Computed values

CoGa3Li2Ni6 in No. 164 | DFT (r2SCAN) | density 7.77 g/cm³ | energy above competing phases 23 meV/atom | cohesive energy 3.96 eV/atom | states at Fermi level 0.40 per eV per atom
CoLiNi5O8 in No. 71 | r²SCAN+U | largest atomic moment 1.62 μB | magnetisation 0.51 T | size of the spin polarisation at Fermi level 93 %
Al2La2MnO9Sr in No. 139 | hybrid DFT (HSE06) | computed least direct gap 3.50 eV | density 6.32 g/cm³ | energy above competing phases 2 meV/atom
Cu2FeHf in No. 1 | DFT (r2SCAN) (remark: the magnetic order is undecided) | largest atomic moment 2.44 μB | size of the spin polarisation at Fermi level 4 %
Ge3N4 in No. 215 | DFT (r2SCAN) | computed least direct gap 2.21 eV
AgCu2O4Sb in No. 71 | r²SCAN+rVV10 | volume 13.6 Å³ per atom
HfSbSe6Ti in No. 11 | r²SCAN+rVV10 | volume 25.8 Å³ per atom
I2Sr in No. 62 | DFT (r2SCAN) | volume 43.9 Å³ per atom [observed: volume = 42.38 Å³/atom (diffraction)]
Ni2Pd4CuAu in P4/mmm, (100) surface | DFT (r2SCAN) | surface energy 1.67 J/m²
Mn2FeMoO6 in R3 | r²SCAN+U (remark: the magnetic order is undecided) | largest atomic moment 4.09 μB | magnetisation 0.63 T | lead of parallel spins over the best other order -94 meV per magnetic atom [observed: ordered moment = 3.8 μB (for Mn, 10 K, powder neutron diffraction)]
Fe2Mn(131) in No. 63 | DFT (r2SCAN) | work function 4.02 eV
AlMoS5Zr in No. 8 | DFT (r2SCAN) | density 3.83 g/cm³ | energy above competing phases 39 meV/atom | cohesive energy 5.02 eV/atom
B2Ni2W in No. 12 | DFT (PBEsol) | bulk modulus 292 GPa
BiCa6O8 in No. 225 | DFT (r2SCAN) | computed band gap 0.00 eV
AsCdPSi in No. 24 | hybrid DFT (HSE06) | computed least direct gap 1.86 eV | density 4.54 g/cm³ | energy above competing phases 7 meV/atom
Al3C2 in No. 166, no spin | DFT (r2SCAN) | energy of formation -0.17 eV per atom